Simulation summary

As measured, C17Fe5NiO16 (P-1) has a volume of 15.32 Å³/atom (296 K, diffraction). When C₁₇Fe₅NiO₁₆ (space group P1̄, No. 2) is calculated with rVV10, the average volume per atom is 14 Å3/atom.

We ran MACE-MPA-0 (machine-learned potential) on Ti₂Ni₁₂Si₇ (space group P3̄, No. 147) and found that its ΔEf is -0.6 eV per atom.

We ran MACE-MPA-0 (machine-learned potential) on Pt2RhCo4Ni (space group P4/mmm) and found that its lowest zone-center optical phonon frequency (negative if imaginary) is 89.45 cm^-1.

We ran DFT (LDA) on Ti₂CuAl₂ (space group I4mm, No. 107) (biaxially strained by +2% in the (001) plane) and found that its density of states within about 0.2 eV of the Fermi energy is 0.676 states/eV per atom.

When Ti₂FeCu₉ (space group P4/mmm, No. 123) is calculated with optB88-vdW, the density of states within about 0.4 eV of the Fermi energy is 1.266 states/eV per atom, the degree of spin polarisation around EF is -16.88 % and the maximum site-projected spin moment is 2.681 Bohr magnetons.

When FePd₆Sb (space group P4/mmm, No. 123) (biaxially strained by -1.5% in the (001) plane) is calculated with DFT (LDA), the density of states within about 0.2 eV of the Fermi energy is 0.812 states/eV per atom, the degree of spin polarisation around EF is -43.11 %, the maximum site-projected spin moment is 3.203 Bohr magnetons, the elastic strain energy is 4.648 meV per atom and the average of the two in-plane principal stresses (tension taken as positive) is -3.418 GPa.

We ran vdW-DF-C09 on TiPtTe₄ (space group P2/m, No. 10) and found that its computed band gap is 0.0 eV.

When Ta7Cu6 (space group R-3m) is calculated with N12, the average volume per atom is 15 Å3/atom.

When In₆PAs₅ (space group R3, No. 146) is calculated with DFT (PBEsol), the spectral reflectance at 589 nm is 38.46 %, the index of refraction at 589 nm is 4.117, the extinction coefficient κ (λ = 589 nm) is 0.760, the index of refraction at 193 nm is 1.017 and the extinction coefficient κ (λ = 193 nm) is 2.327.

We ran rSCAN on InPS₃Se (space group P1, No. 1) (remark: doubtful) and found that its electron effective mass is 0.38 mₑ.

When 2H-barium nickelate (biaxially strained by +2% in the (112̄0) plane, cell otherwise fixed) is calculated with DFT (r2SCAN) (remark: doubtful), the electron effective mass is 1.54 mₑ.

We ran HSE06+D3(BJ) on Y₂SSe₂ (space group R3m, No. 160) (in the Bi₂SSe₂ lattice) and found that its computed lowest direct bandgap is 3.380 eV.

When Cs₂TlCl₅ (space group I4mm, No. 107) (-0.75% axial strain in the [110] direction) is calculated with hybrid DFT (HSE06), the electron effective mass is 0.71 mₑ.

We ran DFT (r2SCAN) on palladium monogermanide (space group P6₃/mmc, No. 194) and found that its ρ is 8.829 g/cm³, its average nearest-neighbor distance is 2.564 angstrom, its unit cell dimension a is 3.670 angstrom, its c lattice constant is 5.775 angstrom and its shortest Pd–X distance (X any atom) is 2.564 angstrom.

We ran SevenNet-0 (machine-learned potential) on Sc₄CGa₂ (space group I4/mmm, No. 139) and found that its modulus of rigidity (Hill average) is 17.33 GPa, its Hill Young's modulus EH is 47.88 GPa, its elastic modulus C11 is 147.4 GPa, its elastic modulus C12 is 28.08 GPa, its elastic modulus C13 is 37.63 GPa and its elastic modulus C33 is 106.6 GPa.

We ran DFT (r2SCAN) on CaYPd₄Si₂P₂ (space group P4mm, No. 99) (+2% axial strain in the [110] direction) and found that its mean lateral strain ε_lat is -0.669 %.

When TeAsI (space group P3m1) is calculated with rev-vdW-DF2, the average volume per atom is 32 Å3/atom.

When SiO2 (amorphous) is measured, the electron mass is 0.5 m_e (film, tunnelling effective mass, thermally grown thin oxide, Fowler-Nordheim tunnelling). When SiO2 (space group P21/c) (-2.25% biaxial strain in the (100) plane) is calculated with TASK, the electron effective mass is 0.58 mₑ.

We ran DFT (PBEsol) on NpAlGa (space group P6/mmm, No. 191) (P6/mmm configuration, 40% heteroatomic pairs) and found that its computed band gap is 0.0 eV.

We ran DFT (PBEsol) on BeIn2SiN4 (space group I-42m) and found that its ε(0) is 12.

We ran rev-vdW-DF2 on SiSSe (space group P2₁/c, No. 14) and found that its electron effective mass is 0.84 mₑ.

When MgCdZnSe3 (space group P63mc) (at 3 GPa) is calculated with PBEsol+U, the average volume per atom is 24 Å3/atom.

We ran DFT (LDA) on Ta2VO6 (space group P42/mnm) (remark: not the ground state) and found that its maximum site-projected spin moment is 2.232 Bohr magnetons.

We ran DFT (r2SCAN) on Hf₃C₂N (space group P3̄m1, No. 164) (remark: without LO-TO splitting) and found that its highest-frequency Γ mode without LO–TO splitting is 660 cm^-1.

We ran mBEEF on CsKLiSb (space group P2₁/m, No. 11) (in the CsRbLiSb lattice) and found that its computed band gap is 1.5 eV.

When AgIn3Sb3 (space group I4mm) is calculated with BEEF-vdW, the density of states within about 0.2 eV of the Fermi energy is 0.503 states/eV per atom.

When Ru₇Rh₂Ni (space group P3m1, No. 156) is calculated with optB86b-vdW, the computed band gap is 0.0 eV.

When CsRb2MnO4 (space group I-42m) (at 1 GPa) is calculated with DFT (PBEsol), the magnetization M is 0.2 μ_B/atom.

When La₃YIn₄ (space group P4/mmm, No. 123) is calculated with DFT (PBEsol), the ΔEf is -0.5 eV per atom.

We ran PET-MAD-S 1.6 (machine-learned potential) on Ba6InAu (space group I4/mmm) and found that its lowest zone-center optical phonon frequency (negative if imaginary) is 24.01 cm^-1.

We ran optPBE-vdW on InGaAl₆Sb₈ (space group Cm, No. 8) and found that its harmonic average of the effective mass of holes over crystal directions is 0.157 mₑ.

When MgSi₂O₅ (space group Cmcm, No. 63) is calculated with DFT (PBEsol), the computed lowest direct bandgap is 4.888 eV.